Simulation summary

At the phonons alone in r2SCAN, at 300 K level, tetragonal Ni₃CuZn₄ (I4/mmm) shows an electron mean free path λ at 300 K (r2SCAN) of 21.7 nm.
According to r2SCAN, Pb4Hf3TiO12 (Pc) has an atomic volume of 13.9 Å3/atom.
According to r2SCAN, from the optical spectrum, rhombohedral Na₃Zr₄Se₇ (R3) has a plasma frequency ω_p of the free electrons of 2.77 eV.
According to r2SCAN+U, monoclinic MgCrP₂O₇ (C2) has an atomic volume of 11.0 Å3/atom.
According to r2SCANh, KNbS2 (P63/mmc) has an atomic volume of 20.0 Å3/atom. Measurements on KNbS2 (P63/mmc) find a volume of 19.65 Å³/atom (diffraction).
According to r2SCAN, the (011̄5) facet of rhombohedral Ti₄C₂ON (R3̄m) has an electron work function of 3.35 eV.
According to r2SCAN, monoclinic TlBaLaSc₂Se₂S₄ (Cc) has a ΔH_f of -2.02 eV atom⁻¹.
According to r2SCAN, AlSiCN (P3m1) (temperature: 300) has a lattice thermal conductivity along the most conductive direction at 300 K (BTE, r2SCAN) of 319.07 W/(m·K), a Tr(κ_L)/3 of the isotopically pure material at 300 K (BTE, r2SCAN functional) of 295.93 W/(m·K), a four-phonon contribution to the total scattering rate of heat-carrying phonons at 300 K (BTE, r2SCAN) of 1.5 %, a phonon mean free path at 50% cumulative lattice thermal conductivity at 300 K (BTE, r2SCAN) of 408.7 nm, a r2SCAN-BTE κ_l ∥ a at 300 K of 319.07 W/(m·K) and a BTE-calculated b-direction phonon thermal conductivity κ_ph at 300 K in r2SCAN of 319.07 W/(m·K).